compound, space group, system, theory, remark, refractive index, birefringence, experiment
alpha-Bi2O5Se, -, -, PBE0, "of the electrons alone, at long wavelengths", 2.06, 0.128, -
DyFeO3, Pnma, -, revPBE, "of the electrons alone, at long wavelengths", 3.20, 0.170, "size of the birefringence 0.034 (orthorhombic perovskite, at 633 nm)"
beta-Ga2O3, C2/m, on the r2SCAN+rVV10 structure, r2SCAN, "of the electrons alone, at long wavelengths", 1.94, 0.0320, refractive index 1.93
cubic Cr2ZnO4, Fd-3m, on the r2SCAN+U structure, "r²SCAN+U with independent particles and HSE06's gap, at long wavelengths", -, 2.07, 0.00480, -
double perovskite Ba2MgWO6, Fm-3m, -, HSEsol, "of the electrons alone, at long wavelengths", 2.02, 0.000, -
monoclinic CuBaB2O5, C2, -, B3LYP, "of the electrons alone, at long wavelengths", 1.71, 0.214, -
BIBO (BiB3O6), -, on the r2SCAN structure, "r²SCAN with independent particles and G0W0's gap, at long wavelengths", -, 1.75, 0.104, "refractive index 1.757 (single crystal, at 1064 nm, least principal value, 298 K)"
orthorhombic FeYO3, Pnma, -, B3LYP, "of the electrons alone, at long wavelengths", 2.30, 0.0591, "size of the birefringence 0.034 (single crystal, n_a - n_b, light along c, wavelengths 1100-1800 nm; later compensator data somewhat smaller, polarization rotation spectrum)"
niningerite (MgS), -, -, B3LYP, "of the electrons alone, at long wavelengths", 2.19, 0.000, "refractive index 2.271 (at 589 nm, 298 K)"
orthoferrite FeTbO3, -, on the r2SCAN+D3 structure, HSE06, "on the structure from r²SCAN+D3, of the electrons alone, at long wavelengths", 2.24, 0.0475, -
rock-salt BaS, Fm-3m, -, r²SCAN0, "of the electrons alone, at long wavelengths", 2.02, 0.000, "refractive index 2.155 (at 589 nm, 298 K)"
double perovskite NbYSr2O6, -, -, LDA, "of the electrons alone, at long wavelengths", 2.16, 0.0136, -
RTA (RbTiO5As), -, -, r²SCANh, "of the electrons alone, at long wavelengths", 1.83, 0.0916, "refractive index 1.8808 (single crystal, at 1064 nm, greatest principal value, 293 K), size of the birefringence 0.0782 (at 1064 nm)"
weissbergite (TlSbS2), P-1, -, r2SCAN, "of the electrons alone, at long wavelengths", 2.90, 0.625, -
green phase CuSm2BaO5, -, on the r2SCAN structure, HSE06, "on the structure from r²SCAN, of the electrons alone, at long wavelengths", 2.08, 0.0643, -
cubic Bi4Si3O12, I-43d, -, BLYP, "of the electrons alone, at long wavelengths", 2.01, 0.000, "refractive index 2.05 (eulytine, at 589 nm)"